DFT results

At the GGA-PBE level, the (0001) facet of Bi₃Pt₂Sb (R3̄) (4.0 Å thick) shows a theoretical band gap Eg of 0.00 eV.
According to HSE06@PBE, the (1 1 0) facet of vacancy-ordered double perovskite cesium hexabromoplatinate (11.3 Å thick) has a theoretical band gap Eg of 2.39 eV. In experiments on bulk Cs2PtBr6 (Fm-3m), the optical gap is 1.88 eV (powder).
At the HSE06@PBE level, the (112̄0) facet of AsIMg₂ (R3m) (11.2 Å thick) shows a theoretical band gap Eg of 1.93 eV.
According to GGA-PBE, the (1 0 0) facet of GeSi₃Sn₂ (Imm2) (film thickness: 8.2 Å, termination: H) has a theoretical band gap Eg of 0.99 eV.
At the HSE level, the (0001) surface of KMo3S3 (P63/m) (8.8 Å film) shows a theoretical band gap Eg of 0.24 eV.
At the MS2 level, the (11-20) surface of Ga4AlAs5 (Cm) (4.0 Å film) shows a theoretical band gap Eg of 1.85 eV. Measurements on Al0.2Ga0.8As (alloy, F-43m) find a band gap of 1.76 eV (film, low temperature, -400 mV bias, photocurrent onset).
According to HSE06@PBE, grossite (calcium dialuminate) has a theoretical band gap Eg of 5.67 eV.
At the RPBE+D3 level, the (0 0 1) facet of NaCl-type tin arsenide (8.6 Å thick) shows a theoretical band gap Eg of 0.00 eV.
According to HSE, NaPb2LaTi4O12 (P-42m) has a theoretical band gap Eg of 2.93 eV.
According to GGA-PBEsol, a (001) thin film of yttrium nitride (approximately 15 Å thick, with La on the outermost Y sites) (remark: doubtful: the gap is so narrow that the bands may be crossed or inverted) has a theoretical band gap Eg of 0.09 eV.
At the HSE06@PBE level, the (1 0 0) facet of AlGaO₆Te (P4̄2₁m) (6.9 Å thick) shows a theoretical band gap Eg of 2.76 eV.
At the PBE0@PBE level, the (0 1 0) facet of Ge₂N₄Sn (P2₁/m) (6.4 Å thick) shows a theoretical band gap Eg of 2.24 eV.